First-principles data

Compound  Space group  System  Theory  Remark  Result  measured
monoclinic Cd3Hg3TeS3Se2  Cm  -  hybrid DFT (HSE06)  -  calculated band gap 0.48 eV  -
InGa6As7  R3m  -  vdW-DF-C09  doubtful: it includes the strain energy of another functional's geometry  formation energy -0.29 eV/atom  -
rhombohedral Al3NiS6  R-3  -  hybrid DFT (HSE06)  -  net magnetic moment 0.10 μB/atom  -
orthorhombic Ba4TiRuO8  Cmmm  -0.5% axial strain in the [010] direction  MACE-MPA-0 (machine-learned potential)  -  energy relative to the unstrained cell 0.166 meV/atom; uniaxial stress, positive in tension -0.662 GPa  -
cubic TaPt3  Pm-3m  +2% (110) biaxial strain  DFT-PBEsol  -  calculated band gap 0.00 eV  -
monoclinic Nb2BiO6  C2/m  -  MACE-MPA-0 (machine-learned potential)  -  shear modulus (Hill average) 35.77 GPa; Young's modulus (Hill average) 95.05 GPa; Poisson's ratio (Hill average) 0.329; longitudinal speed of sound in a polycrystal 4.770 km/s; transverse speed of sound in a polycrystal 2.409 km/s; elastic Debye temperature 328.3 K  -
tetragonal Cs2CrClBr5  I4mm  AFM stacking of FM (001) layers  HSEsol  -  largest spin moment on one atom 2.453 μB  -
antiperovskite Ti3InN  -  -0.8% axial strain in the [001] direction  DFT (r2SCAN)  -  energy relative to the unstrained cell -0.655 meV/atom; uniaxial stress, positive in tension 1.191 GPa  -
triclinic HgGe2O5  P-1  -  DFT (r2SCAN)  -  lattice constant a 5.466 Å; lattice constant b 5.556 Å; lattice constant c 7.077 Å; density 7.497 g/cm³; mean distance to the nearest neighbour 1.845 Å  -
tetragonal neptunium hexaboride  P4/mmm  -  DFT-PBEsol  -  bulk modulus 182 GPa  -
orthorhombic hafnium silicate  Cmmm  -2.4% (010) biaxial strain  DFT (r2SCAN)  -  hole mass (harmonic mean over directions) 1.686 m_e; mean in-plane stress, positive in tension -22.37 GPa  -
cubic carbon monoxide  Fm-3m  -  hybrid DFT (HSE06)  doubtful: it includes the strain energy of another functional's geometry  formation energy 2.79 eV/atom  -
monoclinic TaNbAs2  Cm  -  DFT-PBEsol  -  volume 17.3 Å³/atom  -
cubic RuPtP  F-43m  -  DFT-PBEsol  -  formation energy -0.52 eV/atom  -
rhombohedral lanthanum aluminate  R-3c  -  hybrid DFT (HSE06)  -  calculated smallest direct gap 5.548 eV; shear modulus (Hill average) 101.3 GPa; Young's modulus (Hill average) 260.3 GPa; elastic constant C11 346.3 GPa; elastic constant C12 160.3 GPa; elastic constant C13 93.57 GPa  band gap = 5.6 eV (single crystal, optical measurement), C11 = 337 GPa (Brillouin scattering and ultrasound), C12 = 151 GPa (Brillouin scattering and ultrasound), C13 = 93 GPa (Brillouin scattering and ultrasound)
orthorhombic Co2Ni3Si10  Immm  -  revTPSS  -  density of states within about 0.4 eV of the Fermi level 0.169 states/eV per atom  -
Cu2Ni3Sn2  C2/m  -1.5% biaxial strain in the (001) plane  DFT (r2SCAN)  -  density of states within about 0.2 eV of the Fermi level 0.518 states/eV per atom; energy relative to the unstrained cell 3.454 meV/atom; mean in-plane stress, positive in tension -2.386 GPa  -
trigonal TiSnPtS6  P3m1  -1.6% (0001) biaxial strain  ωB97X  -  calculated band gap 5.33 eV  -
cubic CaTiIrAl  F-43m  -  N12  -  calculated smallest direct gap 0.986 eV  -
1T-tantalum diselenide  -  -  HSE06+D3(BJ)  -  density of states within about 0.2 eV of the Fermi level 0.407 states/eV per atom; mean Fermi velocity 6.687 10⁵ m/s  -
rhombohedral COSe  R3m  fixed COS cell  r2SCAN+D3(BJ)  -  calculated smallest direct gap 4.290 eV  -
CoPtCu5  R3m  -  DFT-PBEsol  -  formation energy 0.04 eV/atom  -
InSiGe2C3N  Pm  -  HISS+SOC  without LO-TO splitting  highest zone-center phonon frequency 840 cm-1  -
monoclinic Pt5Cu7  Cm  -  SevenNet-0 (machine-learned potential)  -  formation energy -0.09 eV/atom  -
TiIr  Pm-3m  at 12 GPa  AM05  -  density of states within about 0.2 eV of the Fermi level 1.642 states/eV per atom  -
trigonal In4B2P3As3  P3m1  -  DFT (r2SCAN)  -  formation energy 0.01 eV/atom  -
monoclinic Ca3BeGe6  Pm  -  HISS  -  density of states within about 0.2 eV of the Fermi level 0.214 states/eV per atom  -
rhombohedral Ba4AsO6  R-3c  -  MACE-MPA-0 (machine-learned potential)  -  elastic constant C44 29.22 GPa; Poisson's ratio (Hill average) 0.272; longitudinal speed of sound in a polycrystal 4.293 km/s; transverse speed of sound in a polycrystal 2.404 km/s; elastic Debye temperature 301.6 K  -
cubic Mn3Sn  Pm-3n  fixed V3Sn cell  PET-OMat-S (machine-learned potential)  -  shear modulus (Hill average) 20.68 GPa; Young's modulus (Hill average) 55.60 GPa; elastic constant C11 158.7 GPa; elastic constant C12 9.72 GPa; elastic constant C44 5.28 GPa; Poisson's ratio (Hill average) 0.344  -
rhombohedral BaHfP2  R-3m  -  OFR2  -  formation energy -1.25 eV/atom  -
tetragonal V2MnRu3  P4/mmm  -  DFT (r2SCAN)  not the ground state  net magnetic moment 0.79 μB/atom  -
rhombohedral YZr2Co4Zn  R-3m  -  DFT-PBEsol  -  net magnetic moment 0.14 μB/atom  -